Simulation summary

Compound & Space group & expt. & Theory & Remark & Mean atomic volume [A^3/atom] \\
\hline
Lu2Fe3NiB4C2 & C222, #21 & - & LDA & - & 10.1 \\
Au3NbSeS3 & R3m, #160 & - & PET-OMAD-S (machine-learned potential) & - & 25.8 \\
RuMo3Si8 & Cmmm, #65 & - & PET-OMAD-S (machine-learned potential) & - & 14.9 \\
Ta6SnSb & Pm-3, #200 & - & PBE & - & 18.7 \\
Ta3Mo2 & Fmmm, #69 & - & PBEsol & - & 16.6 \\
calcium bromide chloride & P2/m, #10 & - & PET-OMat-S (machine-learned potential) & - & 31.7 \\
fcc palladium & - & volume 14.75 Å³/atom (diffraction) & SevenNet-0 (machine-learned potential) & - & 15.5 \\
BaGa5 & P6/mmm, #191 & - & PET-OMAD-S (machine-learned potential) & - & 21.8 \\
silver metaantimonate & P4/mbm, #127 & AgSbO3 (Fd-3m): volume 13.44 Å³/atom (298 K, diffraction) & MACE-MPA-0 (machine-learned potential) & - & 12.6 \\
Mn3Fe3Sb2P & P-6, #174 & - & PBEsol & doubtful: it relaxed to a cell whose proportions differ from the given one's by over 8% & 13.8 \\
LuNaSSe & I41md, #109 & - & r2SCAN & - & 22.5 \\
alpha-quartz GeO2 & P3121 & volume 13.53 Å³/atom (diffraction) & rigid-ion Morse (force field) & - & 16.6 \\
Te3SeO12 & P-1 & - & MACE-MPA-0+D3(BJ) (machine-learned potential) & - & 11.6 \\
Ni2Cu3 & Immm, #71 & - & EAM (force field) & - & 11.6 \\
InGa5N6 & Cm & - & PET-MAD-S 1.6 (machine-learned potential) & - & 12.0 \\
Pb3Ge3Si4 & Cm & - & PBE & - & 27.6 \\